Computed values

Calculations on Ti3Co4Cu (R-3m) with revTPSS (remark: the magnetic order is undecided) yield a maximum local magnetic moment of 0.67 Bohr magnetons, a Js of 0.00 T, a magnitude of the spin polarization at the Fermi level of 0.00 % and a magnetic energy difference ΔE = E_other − EFM (lowest-energy other order) of -4 meV per magnetic atom.

With DFT-r2SCAN, we obtain for the (10-11) facet of trigonal SrZn2P2 (strontium zinc phosphide) (P-3m1) an ionization energy of 3.75 eV. In experiments on SrZn2P2 (P-3m1), the ionisation energy is 5 eV (powder, photoelectron yield spectroscopy).

Calculations on orthorhombic ScIrGe (scandium iridium germanide) (Pnma) with r2SCAN, from the optical spectrum yield a conduction-electron plasma energy of 1.81 eV.

With DFT-r2SCAN, we obtain for orthorhombic SeSi2 (Cmcm) a formation energy from the elements of 0.02 eV atom⁻¹.

With DFT-r2SCAN, we obtain for hexagonal TiMo2AlC2 (titanium molybdenum aluminum carbide) (P6_3/mmc) a ρ_calc of 6.67 g/cm³, a formation energy with respect to competing phases of 5 meV per atom, a cohesive energy per atom of 6.31 eV atom⁻¹ and a DOS at the Fermi level of 0.48 per eV per atom.

Calculations on tetragonal TiNi6Si (titanium nickel silicide) (P4/mmm) with r2SCAN, with independent particles yield a thin-film extinction coefficient (k) at λ = 193 nm of 1.93 and a n_film(193 nm) of 1.41.

Calculations on the (211) facet of tetragonal Ga4Te (gallium telluride) (I4/m) with DFT-PBEsol yield a surface energy of 0.23 J/m2.

Calculations on Zr3WN6 (Iba2) with DD-r2SCANH with spin-orbit coupling yield a bandgap difference (lowest direct − fundamental, DD-r2SCANH) of 0.00 eV.

With AMSET (on HSE06's bands), we obtain for trigonal ordered MoTe1.5Se0.5 (P3m1) a μe in the photodiode of 250.8 cm²/(V s) and a photodiode hole mobility μh of 126.3 cm²/(V s).

Calculations on ZnAlPS (Pmm2) with r2SCAN+rVV10 yield a shear modulus of elasticity of 43 GPa and a Young's modulus of elasticity of 109 GPa.

With DFT-r2SCAN, we obtain for hexagonal Y2Ni12As7 (yttrium nickel arsenide) (P-6) a charge-current spin polarization Pj (majority spin positive) of 0.00 %, a ħω_p (minimum over directions) of 1.35 eV, a free-carrier plasma frequency along the direction where it is highest of 2.87 eV, a ρλ of 27.6 10⁻¹⁶ Ω m², a ρ0λ along the optimal transport axis of 14.5 10⁻¹⁶ Ω m² and a ρ × λ (worst-case axis) of 50.1 10⁻¹⁶ Ω m².

Calculations on orthorhombic HfSnS3 (hafnium tin sulfide) (Pnma) with HSE06+D3 yield a formation energy from the elements of -1.29 eV atom⁻¹.